NbAs (niobium arsenide) (I4$_{1}$md, #109) | HSE06 hybrid DFT | calculated electronic gap between occupied and empty levels 0.045 eV
HfTeSe$_{4}$, Y$_{\mathrm{Hf}}$ defect in a sheet, 16.7% Y | TASK | calculated largest energy gap near the Fermi level 1.594 eV | calculated electronic gap between occupied and empty levels 0.000 eV
MgRh$_{4}$Zn$_{3}$ (R-3m, #166), neutral V$_{\mathrm{Zn}}$ defect (site 2 of 2), 32-atom cell | HSE06 hybrid DFT | near-Fermi-level density of states (DOS, window half-width ≈ 0.4 eV) 0.436 states/eV per atom
BiSbGe2O7 (C2) | revTPSS | harmonic mean of the directional hole effective masses 1.468 m₀
Cd2HgO3 (Cc) | r2SCAN+D4 (remark: doubtful: it includes the strain energy of another functional's geometry) | excess enthalpy over a mechanical mixture of C2/c HgO and C2/c CdO 29.15 meV/atom
InP (P42/mnm), (001) surface, 10.4 Å film | vdW-DF3-opt2 (remark: doubtful: it includes the strain energy of another functional's geometry) | surface energy γ 0.72 J m⁻²; vs measured: InP (F-43m): surface energy 0.86 J/m² (single crystal, (110) face, indentation bend fracture)
CsPd$_{2}$F$_{5}$ (C2/m, #12), neutral F$_{\mathrm{i}}$ defect, 32-atom cell, from the pure elements | DFT (PBEsol) (remark: doubtful: it relaxed to a cell whose proportions differ from the given one's by over 8%) | energy of formation -1.28 eV
RbKN$_{6}$ (I422, #97) | DFT (PBEsol) | harmonic mean of the directional hole effective masses 1.624 m₀ | G$_{H}$ 11.18 GPa | E$_{VRH}$ 28.53 GPa | ω$_{max}$(Γ) of the simulation cell 2166 1/cm | excess enthalpy over a mechanical mixture of I4/mcm KN$_{3}$ and I4/mcm RbN$_{3}$ 3.958 meV/atom | ν$_{VRH}$ 0.276
TiPt$_{2}$Cu (I4/mmm, #139), (1 0 0) face, 3.9 Å film | DFT (PBEsol) | near-Fermi-level density of states (DOS, window half-width ≈ 0.2 eV) 0.946 states/eV per atom
Na$_{2}$AuSn$_{3}$ (P6$_{3}$/mmc, #194), In$_{\mathrm{Na}}$ defect (6-fold site), 1 in 8 | HSE06 hybrid DFT (remark: doubtful: it includes the strain energy of another functional's geometry) | substitution energy E$_{sub}$ 1.05 eV
LaTiNbO$_{6}$ (C2, #5), F$_{\mathrm{O}}$ defect (site 2 of 6), 1 in 24 | AM05 (remark: doubtful: it includes the strain energy of another functional's geometry) | substitution energy E$_{sub}$ 0.28 eV
In$_{2}$Ga$_{3}$P$_{2}$Sb$_{3}$ (Cm, #8) | PET-OMat-S+D3(BJ) (machine-learned potential) | θ$_{D}$ from the mean sound velocity 256.2 K
HfTiNi$_{2}$Si$_{2}$ (R3m, #160) | TPSS | calculated largest energy gap near the Fermi level 0.663 eV | calculated electronic gap between occupied and empty levels 0.663 eV
W2Si (Fddd), (010) surface, 8.4 Å film | r2SCAN meta-GGA | work function 4.29 eV
B2 MgTb | PBEsol+SOC | near-Fermi-level density of states (DOS, window half-width ≈ 0.2 eV) 4.444 states/eV per atom | maximum local spin moment 5.713 μ_B | largest orbital moment magnitude on any atom 1.805 μ_B; vs measured: ordered moment 7.34 μB (for Tb, 4.2 K, neutron diffraction)
BaPdGe2 (R-3m), (11-20) surface, 12.8 Å film | HSE12s (remark: doubtful: it includes the strain energy of another functional's geometry) | surface energy γ 0.68 J m⁻²
Tl$_{2}$HgSiTe$_{4}$ (I-42m, #121), neutral V$_{\mathrm{Si}}$ defect, 32-atom cell, from the pure elements | r2SCAN meta-GGA | energy of formation 1.96 eV
Y$_{2}$CuTe (Cmcm, #63), (0 0 1) face, 8.7 Å film | HSE06 hybrid DFT | near-Fermi-level density of states (DOS, window half-width ≈ 0.2 eV) 0.571 states/eV per atom
PdCuAg$_{3}$Au$_{3}$ (C2, #5) | DFT (PBEsol) (remark: doubtful: it relaxed to a cell whose proportions differ from the given one's by over 8%) | mean atomic volume 15.8 Å3/atom
CdAlCl$_{4}$ (P-1, #2), two-dimensional crystal, 2 layers | sX-LDA | electron affinity (EA) 3.59 eV
Ta2NbW2Mo4 (C2/m) | DFT (PBEsol) | mean atomic volume 16.1 Å3/atom
La$_{3}$ScO (R-3m, #166) | HSE06 hybrid DFT | near-Fermi-level density of states (DOS, window half-width ≈ 0.4 eV) 0.758 states/eV per atom
Cd$_{2}$Zn$_{3}$O$_{5}$ (Imm2, #44), Ga$_{\mathrm{Cd}}$ defect, 1 in 6 | PBEsol+D3 (remark: doubtful: it includes the strain energy of another functional's geometry) | substitution energy E$_{sub}$ -1.96 eV
PuCu$_{2}$Si$_{2}$ (I4/mmm, #139) | DFT-LDA (remark: not the ground state) | near-Fermi-level density of states (DOS, window half-width ≈ 0.2 eV) 1.772 states/eV per atom | spin polarisation near the Fermi level 84.74 % | maximum local spin moment 4.726 μ_B